Benchmark for CaCuP2O7 (P21/c)

Volume. Calculations give 11.78 Å³/atom with r2SCAN+U, 12.78 Å³/atom with BLYP, 12.34 Å³/atom with B3LYP, 11.97 Å³/atom with PBE0, 12.32 Å³/atom with DFT (PBE), 11.66 Å³/atom with r2SCAN0, 11.56 Å³/atom with r2SCAN+rVV10, 11.83 Å³/atom with PBE+D3, 11.51 Å³/atom with HSE06+D3, 11.2 Å³/atom with DFT-LDA, 11.73 Å³/atom with DFT (PBEsol), 11.99 Å³/atom with HSE06 hybrid DFT, 11.59 Å³/atom with HSEsol and 11.77 Å³/atom with r2SCAN meta-GGA. In the lab it is 11.77 Å³/atom (diffraction).

Static dielectric constant. Calculations give 9.25 with DFT (PBE), 9.69 with revPBE, 7.8 with HSE06 hybrid DFT, 7.63 with r2SCAN+U, with HSE06's ε∞, 8.89 with DFT (PBEsol), 7.92 with B3LYP, 7.53 with r2SCAN+D3, with HSE06's ε∞, 7.65 with r2SCAN, with HSE06's ε∞, 8.86 with revPBE+D3, 8.57 with DFT-LDA, 7.52 with r2SCAN+rVV10, with HSE06's ε∞, 7.76 with PBE0, 7.55 with r2SCAN+D4, with HSE06's ε∞ and 9.31 with BLYP. Measurements give 7.33 (ceramic, microwave frequency) and 9.8 (monoclinic, ceramic, LCR meter).